First-principles data

NaCl-type YbTe was studied in rev-vdW-DF2, where its elastic stiffness constant C33 equals 113 GPa, its elastic stiffness constant C44 equals 19.5 GPa and its elastic stiffness constant C66 equals 19.5 GPa. Within LDA, zinc-blende CdTe [F-43m, cubic] is found to have an elastic stiffness constant C33 of 58.3 GPa, an elastic stiffness constant C44 of 21.6 GPa and an elastic stiffness constant C66 of 21.6 GPa. Experimentally, CdTe (F-43m) has a C44 of 19.5 GPa. monoclinic NaLiHSiB₃O₈ [P2₁/c, monoclinic] was studied in PBE, where its elastic stiffness constant C33 equals 120 GPa, its elastic stiffness constant C44 equals 30.0 GPa and its elastic stiffness constant C66 equals 27.0 GPa. α-PbAlO(BO₃) was studied in rVV10, where its elastic stiffness constant C33 equals 156 GPa, its elastic stiffness constant C44 equals 83.9 GPa and its elastic stiffness constant C66 equals 51.6 GPa. wurtzite ZnS [P6₃mc, hexagonal] was studied in HSE06, where its elastic stiffness constant C33 equals 143 GPa, its elastic stiffness constant C44 equals 29.1 GPa and its elastic stiffness constant C66 equals 33.5 GPa. Experimentally, it has a C33 of 140 GPa (single crystal, ultrasonic), a C44 of 28.6 GPa and a C66 of 32.4 GPa. Within HSE06, monoclinic NaVSi₂O₆ [C2/c, monoclinic] is found to have an elastic stiffness constant C33 of 287 GPa, an elastic stiffness constant C44 of 63.9 GPa and an elastic stiffness constant C66 of 94.3 GPa. Within r²SCAN, tetragonal WB is found to have an elastic stiffness constant C33 of 618 GPa, an elastic stiffness constant C44 of 243 GPa and an elastic stiffness constant C66 of 270 GPa. BaTiSi3O9 [P-6c2] was studied in HSE06+D3, where its elastic stiffness constant C33 equals 233 GPa, its elastic stiffness constant C44 equals 60.2 GPa and its elastic stiffness constant C66 equals 65.2 GPa.